DFT results

With LDA, we obtain for C6H2B2Cl2O4 (P-1) a computed smallest direct gap of 3.386 eV.

With TPSSh, we obtain for KCsH2Cl4 (I422) a computed smallest direct gap of 6.477 eV.

With TPSSh, we obtain for IGZO (InGaZnO4) (R3m) a computed smallest direct gap of 2.295 eV. Experimentally, InGaZnO4 (R-3m) has a band gap of 3.27 eV (powder, optical gap).

With r²SCANh, we obtain for C12H10Cl2HgN2O4 (P-1) (biaxial ε∥ = -4.5%, (001) plane) a computed smallest direct gap of 3.475 eV.

With HSE12s, we obtain for Cd3BeSeTe3 (Amm2) (in the BeZn3SeTe3 lattice) a computed smallest direct gap of 2.270 eV.

With LDA+SOC, we obtain for SiGe4C3 (I-42m) (+4.5% biaxial (100) strain at constant perpendicular cell length) a computed smallest direct gap of 0.183 eV.

Calculations on BeMnS2 (I-42d) with DSH yield a computed smallest direct gap of 4.312 eV, a largest spin moment on one atom of 4.574 μB and a median energy of the optical transitions of 9.509 eV.

Calculations on RbPbCl3 (I4/mcm) with HISS yield a computed smallest direct gap of 3.457 eV.

With LDA, we obtain for NbAu3S3Se (R3m) a computed smallest direct gap of 1.002 eV.

With HSE06, we obtain for Al2Ga2Sc3N7 (R3m) (+2.4% uniaxial deformation along [11-20]) a computed smallest direct gap of 2.491 eV, a hole mass (harmonic mean over directions) of 0.546 m_e, an energy relative to the unstrained cell of 6.594 meV/atom and a uniaxial stress, positive in tension of 8.719 GPa.

With GW (G₀W₀@HSE06), we obtain for ScIn3C3 (P63/mmc) (on the lattice of ScGa3C3) a computed smallest direct gap of 1.494 eV.

With GW (G₀W₀@PBEsol), we obtain for Bi7PS12 (Pm) a computed smallest direct gap of 1.227 eV.

Calculations on TlNa2Cl5 (I4mm) with HSE06 yield a computed smallest direct gap of 3.646 eV and a median energy of the optical transitions of 10.12 eV.

With LDA, we obtain for CS14 (R-3m) (-1.5% biaxial strain in the (0001) plane) a computed smallest direct gap of 2.579 eV.

Calculations on cyanobenzene (C7H5N) (Pc) with rVV10 yield a computed smallest direct gap of 3.402 eV.

Calculations on Al2PdF8 (C2/m) with HSE06 (remark: doubtful: a missing or small moment may come from starting with too little spin, or none) yield a computed smallest direct gap of 2.253 eV.